DFT results

With PBE0@PBE, we obtain for potassium iodide (KI) [Fm-3m, #225] (fixed RbI cell) a calculated minimum vertical band gap of 5.424 eV. Experimentally, unstrained KI (rocksalt, Fm-3m) has a band gap of 6.2 eV.
Calculations on Na2HgI4 [P-42m, #111] (fixed Ag2HgI4 cell) with r²SCANh yield a calculated bandgap of 2.75 eV.
With DFT (r2SCAN), we obtain for TaNbW2 [P4/mmm] a bulk modulus K of 251 GPa.
With DFT (r2SCAN), we obtain for W2CSi [P-6m2, #187] a Debye temperature from elastic constants of 523.7 K.
Calculations on cubic perovskite potassium magnesium trifluoride (+0.8% (001) biaxial strain) with WC yield a volume of 12.9 Å³ per atom. When unstrained KMgF3 (Pm-3m) is measured, the volume is 12.70 Å³/atom (diffraction).
With DFT (PBEsol), we obtain for B2 MgAu [Pm-3m, #221] a λ_e-ph of 0.371 and an electronic MFP λ_e (T = 300 K) of 16.47 nm.
With HSE06@PBE, we obtain for chalcopyrite zinc silicon diarsenide [I-42d, #122] a calculated bandgap of 1.76 eV. In experiments on ZnSiAs2 (I-42d), the band gap is 1.7 eV.
Calculations on MgHgS2 [P-4m2, #115] (-2% (001) biaxial strain) with PET-OMat-S (machine-learned potential) yield a volume of 24.6 Å³ per atom.
Calculations on antifluorite Li2Te [Fm-3m] with DFT (r2SCAN) yield an effective mass of electrons of 0.35 m₀.
Calculations on MgRu2 [Fd-3m, #227] with DFT (PBEsol) yield a magnetic moment of 0.29 Bohr magnetons per atom.
With DFT (PBE), we obtain for Ta2MoN3 [P-6m2, #187] a ΔE_f of -1.04 eV atom⁻¹.
Calculations on GaBP2 [P-4m2, #115] with SevenNet-l3i5 (machine-learned potential) yield a volume of 15.1 Å³ per atom.
With PBE0@PBE, we obtain for indium(III) phosphide (InP) (-1.5% [001] uniaxial strain) a calculated bandgap of 1.94 eV. Measurements on unstrained InP (zincblende, F-43m) find a band gap of 1.34 eV (300 K).
With DFT (LDA), we obtain for MoSeTe [R3m, #160] a direction-averaged hole mass m_h (harmonic mean) of 1.034 m₀.
With DFT (PBEsol), we obtain for osmium (Os) [P6_3/mmc, #194] (at 1.5 GPa) a volume of 13.8 Å³ per atom. In the lab, Os (P63/mmc) at ambient pressure shows a volume of 13.99 Å³/atom (diffraction).
With HSE06@PBE, we obtain for caesium auride (CsAu) [Pm-3m, #221] (-3.6% [001] uniaxial strain, lateral dimensions fixed) a calculated minimum vertical band gap of 1.381 eV.